First-principles data

## W2MoSi2C5 (space group P3m1)
HSE12 results
volume per atom: 12 Å^3/atom

## Cd4Pb2Se5Te (space group P3m1), at 0.5 GPa
DFT-PBEsol results
theoretical minimum vertical band gap: 0.252 eV

## ordered In0.25Al0.75P (space group P-43m), on the lattice of InAl3As4
DFT-r2SCAN results
theoretical minimum vertical band gap: 2.114 eV

## GeSbSe3 (space group R-3), +1% uniaxial strain along [1-100]
HSE06+D3(BJ) results
volume per atom: 25 Å^3/atom

## rubidium hydrogen sulfide (RbHS) (space group P21/m), -1.5% biaxial strain in the (010) plane
DFT-r2SCAN results
maximum first-shell bond length around sulfur: 1.344 Å

## Li2BaTiO4 (space group I-42m)
SevenNet-l3i5 (machine-learned potential) results
volume per atom: 14 Å^3/atom

## Ta3In (space group Cmmm)
SCAN+rVV10 results
volume per atom: 18 Å^3/atom

## ordered Cd0.8Zn0.2Te (space group I-4m2)
DFT-HSE06 results
remark: without LO-TO splitting
highest-frequency Γ mode without LO–TO splitting: 176 cm^-1

## Ti3TaIn2C2 (space group P3m1)
BLYP results
theoretical band gap Eg: 0.0 eV

## Sr2YAgSe4 (space group P2/m), at 4 GPa
DD-PBE0 results
theoretical minimum vertical band gap: 2.169 eV

## Mg2PbGeP4 (space group I-4)
DFT-PBEsol results
formation energy from the elements: -0.2 eV/atom

## Ga4Se5S (space group Cm)
DFT-PBEsol results
remark: doubtful
average high-frequency dielectric constant: 6.690
direction-averaged n(0): 2.587

## KGeSb (space group P63mc)
DFT-PBEsol results
lowest zone-centre optic mode frequency (negative when imaginary): 34.98 cm^-1

## InGaAl2N4 (space group P-42m), +2.4% biaxial strain in the (110) plane
DFT-PBEsol results
volume per atom: 12 Å^3/atom

## ZrRhCuSi2 (space group I-4m2)
DFT-PBEsol results
mean density of states in a window of roughly ±0.2 eV centred on EF: 0.486 states/eV per atom
Voigt–Reuss–Hill shear modulus: 76.24 GPa
polycrystalline Young's modulus (Hill): 200.7 GPa
second-order elastic constant C11: 234.5 GPa
second-order elastic constant C12: 142.5 GPa
second-order elastic constant C13: 148.1 GPa

## MgTiRuIr (space group F-43m)
DFT-PBEsol results
volume per atom: 14 Å^3/atom

## GaAlAs2 (space group Pmm2)
DFT-PBEsol results
bulk modulus B0: 71 GPa

## Hf4AlP (space group I422)
SevenNet-0 (machine-learned potential) results
formation energy from the elements: -0.7 eV/atom

## Li3AgGe2O6 (space group P21)
DFT-HSE06 results
crystallographic density Dx: 4.265 g/cm³
average nearest-neighbor distance: 1.850 Å
a: 6.436 Å
b: 4.462 Å
cell length c: 10.03 Å
angle between the a and c axes of the conventional cell: 91.11 °

## Nb2VCu2 (space group Fmmm)
DFT-r2SCAN results
volume per atom: 15 Å^3/atom

## SnSeTe (space group P3m1)
HSE03 results
theoretical band gap Eg: 0.0 eV

## Al5N4As (space group I-4m2)
DFT-r2SCAN results
lowest zone-centre optic mode frequency (negative when imaginary): 109.7 cm^-1

## AgHg2TlSe2S2 (space group Cm)
PET-MAD-S 1.6 (machine-learned potential) results
formation energy from the elements: -0.2 eV/atom

## V6WPt (space group I4/mmm)
optB88-vdW results
mean density of states in a window of roughly ±0.2 eV centred on EF: 0.747 states/eV per atom

## r-boron nitride (space group R3m), at 3 GPa
r²SCAN+rVV10 results
theoretical band gap Eg: 4.5 eV
experiment: BN (3-layer polytype, R3m) at ambient pressure: optical gap 5.95 eV (8 K, micro-photoluminescence)

## RbCa2O6At (space group R-3)
PET-MAD-S 1.6 (machine-learned potential) results
Voigt–Reuss–Hill shear modulus: 27.77 GPa
polycrystalline Young's modulus (Hill): 71.80 GPa
second-order elastic constant C11: 107.2 GPa
second-order elastic constant C12: 48.50 GPa
second-order elastic constant C13: 26.10 GPa
second-order elastic constant C33: 106.0 GPa

## Fe2AlSi (space group P4/mmm), -3.6% biaxial strain in the (100) plane
PBEsol+DMFT results
largest lasting magnetic moment of any d shell in the paramagnetic regime: 0.200 Bohr magnetons
largest instantaneous d-electron local moment: 1.576 Bohr magnetons
quasiparticle mass enhancement: 1.376

## LiSb3O4Cl2 (space group Amm2), +3% biaxial strain in the (100) plane
DFT-HSE06 results
volume per atom: 17 Å^3/atom

## Hf3Ru2Pt (space group P4/mmm)
r²SCAN+rVV10 results
theoretical band gap Eg: 0.0 eV

## yttrium monocarbide (YC) (space group Cmcm), on the lattice of YB
HSE03 results
lowest zone-centre optic mode frequency (negative when imaginary): -620.7 cm^-1

## MgScTi (space group P4/nmm)
DFT-HSE06 results
theoretical band gap Eg: 0.0 eV

## NaLiBe2Bi2 (space group P-3m1)
PET-OMAD-S (machine-learned potential) results
formation energy from the elements: 0.0 eV/atom